At the r²SCAN level, CoSb (space group P6/mmm, hexagonal) shows a mean atomic volume of 17 A^3/atom. As measured, CoSb (P63/mmc) has a volume of 16.79 Å³/atom (diffraction).
According to r²SCAN, LiBi(CO3)2 (space group P21/m) has a calculated band-gap energy of 3.8 eV.
According to derived from a calculation of effective masses (r²SCAN on HSE06+D3's structure, without spin-orbit coupling), ZnIn2Se4 (space group P63mc, hexagonal) has an electron effective mass averaged in the layer plane from r2SCAN of 0.11 mₑ.
According to r²SCAN, Sr3PbN (space group Pnma, orthorhombic) has a net magnetization of 0.0 μB/atom.
According to Boltzmann equation in PET-MAD (on a structure that the potential relaxed and DFT didn't), Cu2Si2Te5 (space group Imm2, orthorhombic) (temperature: 300, grain: 50) has a cutoff MFP giving half of the total lattice thermal conductivity at 300 K by the BTE with a machine-learned force field of 62.9 nm and a direction-averaged κL for 50 nm grains at 300 K from the phonon BTE with an MLIP of 2.6 W/mK.
According to r²SCAN+rVV10, LiRaBr3 (space group R-3c) has a net magnetization of 0.0 μB/atom.
At the r²SCAN level, 2H-LiTaSe2 shows a ρ of 7.97 g cm⁻³ and a cohesive energy of 4.80 eV atom⁻¹.
At the r²SCAN level, Na2Pb2O3 (space group C2/c) shows a maximum eigenvalue of the hole effective-mass tensor of 6.20 mₑ, an energy separation between the highest and second-highest valence bands at the VBM k-point of 0.28 eV, a smallest splitting between the lowest and next conduction bands near the conduction band minimum of 0.54 eV, a minimum splitting between the top two valence bands near the VBM of 0.09 eV, an energy of the lowest opposite-spin conduction state above the conduction band minimum of 0.00 eV and a depth of the highest opposite-spin valence state below the valence band maximum of 0.00 eV.
According to perturbation theory for the dielectric response (r²SCAN), Na2ZnSe2 (space group Ibam, orthorhombic) has an electronic dielectric constant used for the polaron calculation of 4.58.
According to HSE06, Tl3SbO3 (space group R3m) has an enthalpy of formation of -0.7 eV atom⁻¹.
At the r²SCAN level, HgZrF6 (space group R-3) shows a net magnetization of 0.0 μB/atom.
According to r²SCAN+rVV10, TlBaScBr6 (space group P-1, triclinic) has a net magnetization of 0.0 μB/atom.
According to r²SCAN, BaPtSi (space group P213) has a hyperbolic bandwidth of 0.00 eV, a C*ab of 2, a L* colour parameter of 73, a red–green coordinate a* of -1, a b* color value (+ yellow, − blue) of -2 and a lowest plasma energy ħω_p over all polarisations of 2.46 eV.
According to r²SCAN+rVV10, Sr2Se2S (space group I41md, tetragonal) has a mean atomic volume of 26 A^3/atom.
According to r²SCAN, Ca2Pt2Cd (space group Immm, orthorhombic) has a total solar absorptance of a smooth, flat surface of 45 %, a plasmonic FOM (−Re ε/Im ε) at 633 nm of 0.00, a reflectance at 633 nm of 43 % and a T_vis (daylight, 10 nm thick film) of 35 %.
At the linear response in PBEsol level, Ti2Ag (space group I4/mmm, tetragonal) shows a dimensionless e-ph coupling constant of 0.35.
According to r²SCAN, NaCd4P3 (space group R-3m, rhombohedral) has a mean atomic volume of 23 A^3/atom.
According to r²SCAN+rVV10, InSbSe (space group P3m1, trigonal) has a net magnetization of 0.0 μB/atom.
According to r²SCAN+rVV10, La2Bi (space group I4/mmm, tetragonal) has a mean atomic volume of 34 A^3/atom.
At the G0W0@r²SCAN level, Gd2S3-type Sc2O3 (space group Pnma) shows a lowest direct Eg^QP (G0W0 from r2SCAN) of 4.53 eV and a lowest direct bandgap relative to the fundamental bandgap (one-shot GW from r2SCAN) of 0.00 eV. Experimentally, Sc2O3 (Ia-3) has a band gap of 6.3 eV.
According to r²SCAN+rVV10, with polar phonons by Feynman's polaron, BaY2Te4 (space group Pnma, orthorhombic) has a phonon-renormalised electron mass (Fröhlich polaron) of 0.563 mₑ and a hole large-polaron effective mass of 0.753 mₑ.
At the r²SCAN, of the electrons alone, at long wavelengths level, MgNiO3 (space group R-3, rhombohedral) shows a refractive index of 2.690 and an optical anisotropy Δn of 0.397.
According to r²SCAN+D4, Te2SeO7 (space group P-1, triclinic) has a net magnetization of 0.0 μB/atom.
At the HSE06 level, RbBaBi (space group Pnma, orthorhombic) shows a mean atomic volume of 48 A^3/atom.